Computed values

PBE+D3(BJ) predicts that an isolated sheet of BiSbSe3 (bilayer, parallel stacking, Se over Se) has an interlayer binding energy of the bilayer of 0.227 J m-2.
PBE+D3(BJ) predicts that GeS2 [Ibam] has a conduction-band effective mass of 0.62 mₑ.
LDA gives ordered AlAs0.5P0.5 [#123] (superlattice, 1/1 stacking) a N(E) within ~0.4 eV of EF of 0.326 states/eV per atom.
In experiments on ZrSrO3 (Pnma), the volume is 13.79 Å³/atom (diffraction). r²SCAN predicts that cubic ZrSrO3 [#221] has a V/N of 14.3 Å³ per atom.
PW91 gives SrCo2As2 (strontium cobalt arsenide) [#139] a N(E) within ~0.4 eV of EF of 0.732 states/eV per atom, a spin polarisation in the vicinity of the Fermi level of 16.39 % and a maximum site-projected spin moment of 0.502 μ_B.
WC gives Pd2NiPtGe4 (palladium nickel platinum germanide) [#6] (superlattice, 1/1 stacking) (remark: doubtful: it includes the strain energy of another functional's geometry) a formation energy of -0.47 eV per atom.
PET-OMat-S (machine-learned potential) predicts that In2AlGaN4 (indium aluminum gallium nitride) [#82] (superlattice, 1/1 stacking) has a V/N of 13.4 Å³ per atom.
GGA-PBEsol gives NiPdGe2 (nickel palladium germanide) [#31] (superlattice, 2/2 stacking) a V/N of 14.9 Å³ per atom.